Pt2RhSn [P4/mmm, #123], +1.2% [110] uniaxial strain; GGA-PBEsol; calculated bandgap 0.0 eV
Ge3Mg2S3Se2 [R-3m, #166]; BLYP; calculated bandgap 1.0 eV
InB4Sb5 [Imm2]; OFR2; calculated bandgap 0.0 eV
rocksalt CsF [Fm-3m, #225], +2.25% isotropic strain within the (001) plane; r²SCAN; calculated bandgap 5.9 eV [experiment: unstrained CsF (Fm-3m): band gap = 9.8 eV (single crystal, direct)]
Al4AuPt [P4/mmm, #123]; GGA-PBEsol; calculated bandgap 0.0 eV
FeGe2 [I4/mcm], -1.6% uniaxial strain along [001]; GGA-PBEsol; calculated bandgap 0.0 eV [experiment: unstrained FeGe2 (I4/mcm): band gap = 0 eV (metallic, no gap)]
ordered Sc0.5Al0.5N [P3m1, #156], external pressure of 7.5 GPa; HSE; calculated bandgap 4.5 eV
Br2PSbSr4 [I-4m2, #119], external pressure of 4 GPa; DD-PBE0; calculated bandgap 1.6 eV
AlB2N3 [Imm2, #44], external pressure of 5 GPa; GLLB-SC; calculated bandgap 5.4 eV
CuHgNaSe4Sn [I-4, #82], under biaxial strain of +2.4% in the (110) plane, other dimensions fixed; HSE; calculated bandgap 0.8 eV
MgCuSe2 [Cm]; r²SCAN; calculated bandgap 0.0 eV
K2HgSe [Fm-3m]; HSE; calculated bandgap 2.4 eV